Computed values

[DFT-PBE] zinc-blende GaAs in F-43m, -3% biaxial strain in the (001) plane: volume = 23.2 Å³ per atom [experiment: unstrained GaAs (F-43m): volume = 22.59 Å³/atom (diffraction)]
[HSE03] tetragonal TiSnS₄ in No. 82, uniaxially strained by +1.5% along [001]: calculated band gap = 1.63 eV
[revPBE] tetragonal BaCuSnO₄ in No. 107 (remark: doubtful): density of states within about 0.2 eV of the Fermi level = 0.200 states/eV per atom
[DFT-PBE] rhombohedral CaSnSe₂ in No. 166, (112̄0) in-plane biaxial strain of +1.5%: volume = 28.2 Å³ per atom
[DFT-PBE] cubic CO₂ in No. 227 (remark: doubtful): energy of formation = -0.30 eV per atom
[PBE+D3(BJ)] 3C-SiC in No. 216, uniaxially strained by -0.5% along [001]: hole mass (harmonic mean over directions) = 0.496 m_e, energy relative to the unstrained cell = 0.327 meV/atom, uniaxial stress, positive in tension = -1.591 GPa [experiment: unstrained SiC (3C, F-43m): hole mass = 0.45 m_e]
[HSE06@PBE] α-MoTe₂, uniaxially strained by +1.2% along [11̄00]: calculated band gap = 1.06 eV [experiment: unstrained MoTe2 (P63/mmc): band gap = 1.0 eV (indirect, bulk)]
[r²SCAN+D3(BJ)] matlockite-type BiOI: calculated band gap = 1.97 eV [experiment: band gap = 1.79 eV (matlockite (PbFCl) type)]
[rSCAN] monoclinic Sn₄S₅Se₂Te in No. 8 (remark: doubtful: it includes the strain energy of another functional's geometry): energy of formation = -0.41 eV per atom
[DFT-PBEsol] La4Ni3O10 in I4/mmm, +1.6% biaxial strain in the (001) plane (remark: doubtful): net moment = 0.05 μB per atom
[DFT-PBEsol] orthorhombic ordered MoGe₀.₅Si₁.₅ in No. 38, uniaxially strained by +1.6% along [100], zero transverse strain: density of states within about 0.2 eV of the Fermi level = 0.097 states/eV per atom, energy relative to the unstrained cell = 4.589 meV/atom, uniaxial stress, positive in tension = 6.742 GPa
[DFT (r2SCAN)] cubic CdZrO₃ in No. 221: lowest optical phonon at the zone centre (negative if imaginary) = -224.5 cm⁻¹
[optB88-vdW] rhombohedral ordered Sc₀.₅In₀.₅N in No. 166, uniaxially strained by -3% along [0001]: volume = 12.1 Å³ per atom
[PET-MAD-S 1.6 (machine-learned potential)] PdNiSi2 in Pmn21, -3% biaxial strain in the (100) plane: energy relative to the unstrained cell = 12.53 meV/atom, mean in-plane stress, positive in tension = -4.817 GPa
[DFT-PBEsol] monoclinic PbCdS₂O₆ in No. 6, uniaxially strained by +2% along [001]: energy relative to the unstrained cell = 0.468 meV/atom, uniaxial stress, positive in tension = 0.692 GPa
[MACE-MPA-0 (machine-learned potential)] millerite (NiS) in R3m: energy relative to the P-3m1 structure = -85.57 meV/atom